{"compound": "Ca4HfN4", "space_group": "P-1", "method": "the Bethe-Salpeter equation for an X-ray absorption spectrum (on r2SCAN's bands)", "remark": "at one of N's 4 sites", "Bethe–Salpeter N 1s photoabsorption cross section at the lowest-energy peak [Mb]": 1.96}
{"compound": "scandium niobium carbide (ScNb3C4)", "space_group": "No. 65", "method": "DFT-r2SCAN", "E_form [eV atom⁻¹]": -0.73}
{"compound": "aluminum ruthenium oxide (AlRuO4)", "space_group": "No. 14", "method": "DFT-r2SCAN", "G [GPa]": 116, "Young's modulus E [GPa]": 300}
{"compound": "epsilon-Au3In", "method": "DFT-PBEsol", "theoretical density [g/cc]": 16.37, "E_hull (compound itself excluded from the hull) [meV atom⁻¹]": 0, "D(E_F) [per eV per atom]": 0.33}
{"compound": "Mg4Te3S", "space_group": "No. 25", "method": "Boltzmann equation in r2SCAN", "fraction of the phonon thermal conductivity carried by interband tunneling at room temperature (r2SCAN BTE) [%]": 0.74, "κ_L,max/κ_L,min at room temperature (r2SCAN, BTE)": 1.34, "κ_lat along the lowest-conductivity axis (T = 300 K, BTE, r²SCAN) [W/m-K]": 7.62, "mode-averaged phonon linewidth normalized by frequency at room temperature with the r2SCAN meta-GGA [%]": 0.9, "orientation-averaged phonon thermal conductivity at room temperature from r²SCAN Boltzmann transport calculations [W/m-K]": 8.55}
{"compound": "hafnium aluminum nitride (Hf3Al3N)", "space_group": "No. 227", "method": "DFT-r2SCAN", "G [GPa]": 100, "Young's modulus E [GPa]": 247}
{"compound": "scandium telluride (ScTe5)", "space_group": "No. 2", "method": "DFT-HSE06", "net spin moment [Bohr magnetons per atom]": 0.00}
{"compound": "rhombohedral DyOF", "method": "BSE on r2SCAN", "F K-edge XLD [Mb]": 1.00, "BSE depth of the lowest-energy F K-edge XAS peak below the CBM [eV]": 0.7}
{"compound": "Au2TeS2", "space_group": "C2/m", "method": "r2SCAN+rVV10, for the best-conducting or the mean polarisation", "remark": "above a zero of ε1 at 1.58 eV that is too damped to count", "energy ħω_pl of the lowest plasma resonance (highest-conductivity or mean polarisation) [eV]": 15.61}
{"compound": "KTlGeSe3", "space_group": "No. 12", "method": "DFT-HSE06", "computed bandgap energy [eV]": 1.89}
{"compound": "silver cadmium tin telluride (Ag2CdSnTe4)", "space_group": "No. 121", "method": "r2SCAN+rVV10", "lattice thermal conductivity along the a axis at room temperature from the Boltzmann transport equation with r2SCAN [W/m-K]": 1.00, "b-axis κ_l at room temperature obtained by solving the BTE with the r²SCAN functional [W/m-K]": 1.00, "c-axis lattice thermal conductivity at room temperature from the Boltzmann transport equation with r2SCAN [W/m-K]": 0.83, "mean free path above which phonons carry half of the heat at room temperature (Boltzmann transport, r²SCAN) [nm]": 18.2, "r2SCAN-BTE orientationally averaged lattice thermal conductivity at room temperature in the isotopically pure limit [W/m-K]": 0.95, "4-phonon to total scattering rate ratio for heat-carrying modes (phonon BTE, r2SCAN, 300 K) [%]": 36.0}
{"compound": "delafossite CuScO2", "space_group": "R-3m", "method": "HSE06 with independent particles", "Abbe number ν_d calculated with HSE06 bands": 16.2, "electronic dielectric constant ε_∞ (HSE06, IPA)": 4.36, "HSE06 absorption coefficient at 193 nm [per μm]": 51.88}
{"compound": "mercury scandium oxide (HgSc2O4)", "space_group": "No. 12", "method": "r2SCANh, of the electrons alone, at long wavelengths", "optical anisotropy Δn": 0.128, "refractive index": 2.189}
{"compound": "cubic BaSnO3", "space_group": "No. 221", "method": "DFT-HSE06", "computed bandgap energy [eV]": 2.51, "lab value": "band gap 2.99 eV (cubic perovskite, single crystal, 300 K, optical absorption)"}
{"compound": "calcium tin oxide (Ca3Sn2O7)", "space_group": "No. 36", "method": "DFT-HSE06", "V/N [Å³/atom]": 13.0}
{"compound": "mercury chromium oxide (HgCrO4)", "space_group": "No. 63", "method": "HSE06+D3", "computed lowest direct bandgap [eV]": 2.81, "theoretical density [g/cc]": 5.99, "E_hull (compound itself excluded from the hull) [meV atom⁻¹]": 67, "lab value": "HgCrO4 (monoclinic): density 6.06 g/cm³ (298 K)"}